formula, symmetry, system, theory, volume [Å³/atom], measured
GaN, P63/mmc, starting model isostructural with NiAs, GFN1-xTB (tight binding), 11.3, GaN (P63mc): volume = 11.52 Å³/atom (diffraction)
pyrite-type CdSe2, -, "(001) biaxial strain, ε = +1%", PET-OMat-S (machine-learned potential), 26.0, -
CoPt2NiAl4, I4mm, "(001) biaxial strain, ε = -2%", DFT-PBEsol, 13.0, -
beta-Na3SbS4, -, -2% axial strain in the [111] direction, DFT-PBEsol, 22.3, unstrained Na3SbS4 (P-421c): volume = 23.39 Å³/atom (diffraction)